First-principles data

* GeMg$_{2}$O$_{5}$Zn$_{2}$ in R3m: DFT-HSE06 theoretical band gap E$_{g}$ 1.34 eV
* In-Ga-Al compound InGa$_{2}$Al in R$\bar{3}$m: PET-MAD-S 1.6 (machine-learned potential) wavenumber of the lowest-lying optical phonon at the Brillouin zone centre (negative if imaginary) -31.29 cm⁻¹
* AlHgPSe in R3m: PET-OMat-S (machine-learned potential) second-order elastic constant C$_{44}$ 23.94 GPa, Poisson's ratio (Voigt–Reuss–Hill average) 0.298, longitudinal wave velocity of the polycrystalline aggregate 4.130 km/s, shear sound speed (polycrystalline) 2.213 km/s, Debye temperature (elastic) 252.5 K
* C$_{2}$SiTa$_{2}$Zr in P6$_{3}$mc: DFT (LDA) theoretical band gap E$_{g}$ 0.00 eV
* barium strontium telluride BaSrTe$_{2}$ in R$\bar{3}$m: DFT-r2SCAN a 4.867 Å, c 23.86 Å, mass per unit volume 4.887 g/cc, average nearest-neighbor distance ⟨d$_{NN}$⟩ 3.414 Å, d$_{min}$(Ba–first shell) 3.502 Å, largest Ba–ligand distance in the first coordination shell 3.502 Å
* As$_{4}$Ge$_{3}$ in P$\bar{4}$3m: DFT-HSE06 theoretical band gap E$_{g}$ 0.67 eV
* Ba$_{4}$ClSbTe$_{2}$ in I4/mmm: mBEEF (remark: doubtful) CBM effective mass 0.43 m₀
* KNbO3 in P4mm: DFT-r2SCAN average volume per atom 13.0 Å³ per atom [experimental value: volume = 12.98 Å³/atom (diffraction)]